TiNb2Te6 (space group C2/m) | vdW-DF-cx | cell volume per atom: 25.6 Å³ per atom
CdSiP2 chalcopyrite | DD-r²SCANH with spin-orbit coupling | lowest direct band-to-band transition energy minus band gap in DD-r2SCANH: 0.00 eV
YMg9 (space group P-6m2) | r²SCAN | shear modulus of elasticity: 16 GPa | elastic modulus: 41 GPa
LuIrGe (space group Pnma) | r²SCAN | cell volume per atom: 17.8 Å³ per atom [measured: volume 17.65 Å³/atom (diffraction)]